Calculated properties

Q: What does r²SCAN+D3(BJ) give for sphalerite-type cadmium selenide?
A: The cell volume per atom is 28.4 Å3/atom.
In the lab, CdSe (P63mc) shows a volume of 28.05 Å³/atom (diffraction).

Task: estimate the SevenNet-0 (machine-learned potential) result for Sr6SnGeO2 (space group P4/mmm).
Answer: cell volume per atom 27.1 Å3/atom